With r2SCAN meta-GGA, we obtain for Cd₄S₃Te (space group Cm) a computed lowest direct bandgap of 0.846 eV.
With HSE06 hybrid DFT, we obtain for chalcopyrite ZnSiAs₂ a computed lowest direct bandgap of 1.797 eV. When it is measured, the smallest direct gap is 2.13 eV (300 K, A transition, electroreflectance).
Calculations on SrBi₂ZrO₆ (space group R3) (at 6 GPa) with AM05 yield a computed lowest direct bandgap of 3.150 eV.
With r2SCANh, we obtain for Si3GeSn2 (space group I-4m2) (+1% biaxial strain in the (001) plane) a computed lowest direct bandgap of 0.774 eV.
Calculations on ScAl₅N₆ (space group P4̄m2) (-1.6% biaxial strain in the (110) plane) with DFT (PBEsol) yield a computed lowest direct bandgap of 2.666 eV.
With optB88-vdW, we obtain for ScGa2AlN4 (space group P-4m2) a computed lowest direct bandgap of 2.470 eV.
With HSE06 hybrid DFT, we obtain for Ba₂TlIO₆ (space group R3̄) a computed lowest direct bandgap of 3.740 eV and a hole eff. mass (directional harmonic avg.) of 0.943 m_0.
Calculations on In2Ga2P3As (space group Cmm2) with HSE06 hybrid DFT yield a computed lowest direct bandgap of 1.485 eV.
Calculations on Al₆P₃SbAs₂ (space group Cm) (on the lattice of Ga6P3SbAs2) with HSE06 hybrid DFT yield a computed lowest direct bandgap of 1.809 eV.
Calculations on Ca₄BiTe₂Br (space group I4/mmm) (at 0.5 GPa) with PBEsol0 yield a computed lowest direct bandgap of 2.266 eV.
Calculations on HfPtS2Se2 (space group Cm) (on the lattice of TiPtS2Se2) with vdW-DF-cx (remark: doubtful: the gap is so narrow that the bands may be crossed or inverted) yield a computed lowest direct bandgap of 0.820 eV.
Calculations on TiZrSnS₆ (space group Cm) (+1.6% biaxial strain in the (001) plane) with DD-RSH-CAM yield a computed lowest direct bandgap of 1.850 eV.
Calculations on RbKAuAs (space group P2₁/m) (-2.25% biaxial strain in the (010) plane, other dimensions held) with DSH yield a computed lowest direct bandgap of 2.015 eV.
With mTASK, we obtain for Hg2MgSTe2 (space group Cm) a computed lowest direct bandgap of 1.082 eV.
Calculations on KZnAs (space group P6₃/mmc) with r2SCANh yield a computed lowest direct bandgap of 1.369 eV.
Calculations on gamma-GaSe (+2% uniaxial strain along [1-100], other dimensions held) with DD-r2SCANH yield a computed lowest direct bandgap of 1.983 eV. Experimentally, unstrained GaSe (R3m) has a band gap of 2.0 eV.